DFT results

formula & space group & functional & average volume per atom [Å³ per atom] & experimental value \\
\hline
CaZn3Ga2 & Immm, no. 71 & r²SCAN & 18 & - \\
CaPb2SnS4 & P2/m, no. 10 & r2SCAN+rVV10 & 25 & - \\
LaAg4Zn & F-43m, no. 216 & r²SCAN & 20 & - \\
K2Sc2PuS6 & C2/m & r2SCAN+rVV10 & 26 & - \\
RbCuScCl6 & C2 & r2SCAN+rVV10 & 28 & - \\
HgAsBr & P2_1/m, no. 11 & r2SCAN+rVV10 & 30 & - \\
Zr3C2Bi & P63/mmc & r²SCAN & 17 & - \\
BaZnSb2 & P4/nmm, no. 129 & r2SCAN+rVV10 & 30 & - \\
NaCuMnSe3 & P21/m & r²SCAN & 21 & - \\
Ba3Cu2Fe2O5Se2 & I4/mmm, no. 139 & r²SCAN & 16 & - \\
Se & C222_1, no. 20 & r2SCAN+rVV10 & 29 & Se (P21/c): volume = 30.13 Å³/atom (diffraction) \\
Ba6O3NF2 & C2/m, no. 12 & r²SCAN & 22 & - \\
Mg8Pt2Au & Immm, no. 71 & r²SCAN & 18 & - \\
Ce2PBr2 & P-3m1 & r2SCAN+rVV10 & 30 & - \\
V6RuIr5 & P2/m & r²SCAN & 14 & - \\
Y5AgZn2 & I4/mcm, no. 140 & r²SCAN & 26 & - \\
Fe2Pd6Au & C2/m & r²SCAN & 15 & - \\
ordered FeAs1.5P0.5 & Pm, no. 6 & r²SCAN & 14 & - \\
beta-CeIr2Si2 & - & r²SCAN & 17 & CeIr2Si2 (I4/mmm): volume = 17.00 Å³/atom (diffraction) \\
CsK2MnBr5 & I4/mcm, no. 140 & r2SCAN+U+rVV10 & 33 & - \\
Zr3FeB7 & Cmcm & r²SCAN & 10 & - \\
FrCmCl4 & P-1 & r2SCAN+rVV10 & 31 & - \\
Mg2CoIr5B2 & P4/mbm, no. 127 & r²SCAN & 13 & - \\
AgBi2Cl8 & P-1 & r2SCAN+rVV10 & 30 & - \\
BaLuFe4O7 & P2_1, no. 4 & r2SCAN+U & 14 & - \\
U4PS3 & R-3m, no. 166 & r²SCAN & 22 & - \\
YZrSb2 & R-3m, no. 166 & r2SCAN+rVV10 & 27 & - \\
Na2SrZrF8 & I-4, no. 82 & r²SCAN & 14 & - \\
ScRu2Ga2 & P4/mbm & r²SCAN & 15 & - \\
MgMo2Ir3 & P4/mmm, no. 123 & r²SCAN & 15 & - \\
BaScGa2 & P4/mmm, no. 123 & r²SCAN & 25 & - \\
Fr2ZnF6 & Fm-3m, no. 225 & r²SCAN & 21 & - \\